Crystal; Symmetry; System; measured; Theory; Result
Li3ClI2; Imm2; +1.5% biaxial strain in the (001) plane; -; r²SCAN; "a-axis length 4.405 angstrom; lattice constant b 13.27 angstrom; lattice parameter c 5.849 angstrom; density 3.013 g/cm3; mean distance to the closest neighbouring atom 2.521 angstrom; min. Li–1NN distance 2.380 angstrom"
Ba2SrCaS4; P2/m; -; -; r²SCAN; "a-axis length 7.520 angstrom; lattice constant b 4.343 angstrom; lattice parameter c 7.556 angstrom; density 3.784 g/cm3; mean distance to the closest neighbouring atom 3.022 angstrom; β angle of the conventional unit cell 109.4 degrees"
MgZn₃S₃Se; Amm2; biaxially strained by -2% in the (001) plane; -; r²SCAN; "a-axis length 3.827 angstrom; lattice constant b 7.666 angstrom; lattice parameter c 11.33 angstrom; density 3.952 g/cm3; mean distance to the closest neighbouring atom 2.348 angstrom; min. Se–1NN distance 2.434 angstrom"
Al₃BP₃As; Pmm2; biaxially strained by +1% in the (001) plane; -; r²SCAN; "a-axis length 3.745 angstrom; lattice constant b 7.589 angstrom; lattice parameter c 5.295 angstrom; density 2.865 g/cm3; mean distance to the closest neighbouring atom 2.216 angstrom; min. B–1NN distance 2.020 angstrom"
Be2CdHgSe4; I-4; -; -; r²SCAN; "a-axis length 5.737 angstrom; lattice parameter c 10.82 angstrom; density 6.032 g/cm3; mean distance to the closest neighbouring atom 2.352 angstrom"
Sr₂Ca₂Mg₂AsP₃; Cm; -; -; HSE06; "a-axis length 16.77 angstrom; lattice constant b 4.300 angstrom; lattice parameter c 7.008 angstrom; density 3.102 g/cm3; mean distance to the closest neighbouring atom 2.763 angstrom; β angle of the conventional unit cell 90.13 degrees"
CdI2-type vanadium ditelluride; -; -; a = 3.689, c = 6.405 Å (CdI2 type); r2SCAN+D3(BJ); "a-axis length 3.698 angstrom; lattice parameter c 6.490 angstrom; density 6.614 g/cm3; mean distance to the closest neighbouring atom 2.708 angstrom; min. V–1NN distance 2.708 angstrom; largest V–ligand distance in the first coordination shell 2.708 angstrom"
thallium lead sulfide Tl₂Pb₂S₃; C2/m; -; -; r²SCAN; "a-axis length 14.04 angstrom; lattice constant b 4.181 angstrom; lattice parameter c 6.948 angstrom; density 7.519 g/cm3; mean distance to the closest neighbouring atom 2.786 angstrom; β angle of the conventional unit cell 95.27 degrees"
cesium platinum carbide Cs₂PtC₂; P3̄m1; -; a = 5.63, c = 5.229 Å (diffraction); HSE06; "a-axis length 5.714 angstrom; lattice parameter c 5.230 angstrom; density 5.445 g/cm3; mean distance to the closest neighbouring atom 2.240 angstrom"
strontium tin iodide Sr₂SnI₆; C2/m; -; -; r2SCAN+rVV10; "a-axis length 19.37 angstrom; lattice constant b 4.664 angstrom; lattice parameter c 8.842 angstrom; density 4.431 g/cm3; mean distance to the closest neighbouring atom 3.229 angstrom; β angle of the conventional unit cell 98.09 degrees"
ordered Ta₀.₅Nb₁.₅Se; P4mm; biaxially strained by -3% in the (001) plane; -; r2SCAN+D3(BJ); "a-axis length 3.277 angstrom; lattice parameter c 10.11 angstrom; density 9.445 g/cm3; mean distance to the closest neighbouring atom 2.679 angstrom; min. Se–1NN distance 2.619 angstrom; largest Se–ligand distance in the first coordination shell 2.914 angstrom"
cubic sodium antimonide; -; -; Na3Sb (Na3As type, P63/mmc): density = 2.67 g/cm³; HSE06; "a-axis length 7.454 angstrom; density 3.059 g/cm3; mean distance to the closest neighbouring atom 3.228 angstrom; min. Sb–1NN distance 3.228 angstrom; largest Sb–ligand distance in the first coordination shell 3.228 angstrom"
calcium zinc silicide CaZnSi; Cmcm; -; -; r²SCAN; "a-axis length 4.191 angstrom; lattice constant b 7.265 angstrom; lattice parameter c 8.295 angstrom; density 3.512 g/cm3; mean distance to the closest neighbouring atom 2.675 angstrom; Zn–neighbour distance averaged over the 3 closest atoms 2.421 angstrom"
CsRb3H4Se4; P1; -1% uniaxial strain along [100]; -; r²SCAN; "a-axis length 7.179 angstrom; lattice constant b 7.260 angstrom; density 3.217 g/cm3; mean distance to the closest neighbouring atom 2.031 angstrom; largest Rb–ligand distance in the first coordination shell 3.881 angstrom; average lateral strain 0.129 %"
Zn₂Mg₂SeTe₃; R3m; uniaxial [112̄0] strain of -1%; -; HSE06; "a-axis length 4.367 angstrom; lattice parameter c 43.04 angstrom; density 4.524 g/cm3; mean distance to the closest neighbouring atom 2.628 angstrom; min. Se–1NN distance 2.478 angstrom; largest Se–ligand distance in the first coordination shell 2.625 angstrom"
HgBiOS; C2; -; -; r²SCAN; "a-axis length 5.518 angstrom; lattice constant b 5.494 angstrom; lattice parameter c 11.55 angstrom; density 8.789 g/cm3; mean distance to the closest neighbouring atom 2.329 angstrom; β angle of the conventional unit cell 99.03 degrees"
L21 FeCo₂Ga; -; uniaxial [111] strain of +1.5%; unstrained FeCo2Ga (L2_1, Fm-3m): a = 5.737 Å; r²SCAN; "a-axis length 5.688 angstrom; density 8.788 g/cm3; mean distance to the closest neighbouring atom 2.453 angstrom; min. Fe–1NN distance 2.453 angstrom; largest Fe–ligand distance in the first coordination shell 2.494 angstrom; average lateral strain -0.306 %"
intermetallic NiCu₃Ag₂; P3̄m1; uniaxial [0001] strain of +1%; -; r²SCAN; "a-axis length 2.683 angstrom; lattice parameter c 12.90 angstrom; density 9.600 g/cm3; mean distance to the closest neighbouring atom 2.579 angstrom; min. Ag–1NN distance 2.683 angstrom; largest Ag–ligand distance in the first coordination shell 2.744 angstrom"
RbMgH₂F; P4/mmm; -; -; r²SCAN; "a-axis length 4.077 angstrom; lattice parameter c 4.098 angstrom; density 3.188 g/cm3; mean distance to the closest neighbouring atom 2.210 angstrom; min. F–1NN distance 2.049 angstrom; largest F–ligand distance in the first coordination shell 2.049 angstrom"
montroydite (HgO); Pnma; -; a = 6.613, b = 5.521, c = 3.522 Å (diffraction, on the paper's own axes), density = 11.21 g/cm³ (montroydite, 298 K, X-ray density); r2SCAN+D3(BJ); "a-axis length 6.641 angstrom; lattice constant b 5.530 angstrom; lattice parameter c 3.541 angstrom; density 11.06 g/cm3"
3R-WS2; R3m; -2.4% uniaxial strain along [1-100]; unstrained WS2 (3R, R3m): a = 3.158, c = 18.49 Å, density = 7.73 g/cm³; HSE06+D3; "a-axis length 3.093 angstrom; lattice parameter c 19.01 angstrom; density 7.732 g/cm3; mean distance to the closest neighbouring atom 2.372 angstrom; min. S–1NN distance 2.372 angstrom; largest S–ligand distance in the first coordination shell 2.392 angstrom"
intermetallic HfZrCo₂Zn; C2; -; -; r²SCAN; "a-axis length 6.568 angstrom; lattice constant b 7.366 angstrom; lattice parameter c 4.039 angstrom; density 9.762 g/cm3; mean distance to the closest neighbouring atom 2.456 angstrom; Zn–neighbour distance averaged over the 4 closest atoms 2.477 angstrom"
calcium zinc phosphide CaZn₂P₂; P3̄m1; biaxially strained by +1.5% in the (0001) plane; unstrained CaZn2P2 (P-3m1): a = 4.038, c = 6.836 Å (diffraction); PBEsol; "a-axis length 4.046 angstrom; lattice parameter c 6.676 angstrom; density 4.084 g/cm3; mean distance to the closest neighbouring atom 2.532 angstrom; min. Zn–1NN distance 2.437 angstrom; largest Zn–ligand distance in the first coordination shell 2.493 angstrom"
alpha-quartz silicon dioxide; -; at a pressure of 3 GPa; "SiO2 (quartz, P3121) at ambient pressure: density = 2.66 g/cm³ (amethyst variety); SiO2 (α-quartz, P3121) at ambient pressure: a = 4.913, c = 5.405 Å"; r²SCAN; "a-axis length 4.805 angstrom; lattice parameter c 5.332 angstrom; density 2.807 g/cm3; mean distance to the closest neighbouring atom 1.609 angstrom; min. O–1NN distance 1.609 angstrom; largest O–ligand distance in the first coordination shell 1.615 angstrom"
BaMg2AuAg; Fmm2; -; -; r²SCAN; "a-axis length 6.361 angstrom; lattice constant b 6.389 angstrom; lattice parameter c 12.73 angstrom; density 6.302 g/cm3; mean distance to the closest neighbouring atom 2.941 angstrom; Ba–neighbour distance averaged over the 16 closest atoms 3.709 angstrom"
Y₃Te₂Se; P3̄m1; -; -; PBEsol; "a-axis length 4.188 angstrom; lattice parameter c 10.42 angstrom; density 6.305 g/cm3; mean distance to the closest neighbouring atom 2.938 angstrom"
MgCdZn2S4; Amm2; -; -; r²SCAN; "a-axis length 3.928 angstrom; lattice constant b 7.851 angstrom; lattice parameter c 11.26 angstrom; density 3.784 g/cm3; mean distance to the closest neighbouring atom 2.383 angstrom"
ordered Mo₀.₂₅W₀.₇₅Te₂; P6̄m2; -; -; r2SCAN+rVV10; "a-axis length 7.073 angstrom; lattice parameter c 7.837 angstrom; density 8.159 g/cm3; mean distance to the closest neighbouring atom 2.721 angstrom"
Na₂Al₂Po₃Te; Fmm2; -; -; HSE06; "a-axis length 6.971 angstrom; lattice constant b 11.92 angstrom; lattice parameter c 11.89 angstrom; density 5.745 g/cm3; mean distance to the closest neighbouring atom 2.891 angstrom; Na–neighbour distance averaged over the 10 closest atoms 3.548 angstrom"
ordered BaSe₀.₅Te₀.₅; R3̄m; -; -; HSE06; "a-axis length 4.825 angstrom; lattice parameter c 23.73 angstrom; density 5.010 g/cm3; mean distance to the closest neighbouring atom 3.384 angstrom; minimum Ba–neighbor distance d_min 3.351 angstrom"
Y2HfN2; C2/m; -; -; r2SCAN+D3(BJ); "a-axis length 5.810 angstrom; lattice constant b 3.357 angstrom; lattice parameter c 8.645 angstrom; density 7.749 g/cm3; mean distance to the closest neighbouring atom 2.331 angstrom; Y–neighbour distance averaged over the 3 closest atoms 2.393 angstrom"
wurtzite boron phosphide; P6₃mc; -; BP (sphalerite, F-43m): density = 2.97 g/cm³ (theoretical (X-ray) density); r²SCAN; "a-axis length 3.188 angstrom; lattice parameter c 5.290 angstrom; density 2.981 g/cm3; mean distance to the closest neighbouring atom 1.957 angstrom; B–neighbour distance averaged over the 4 closest atoms 1.963 angstrom"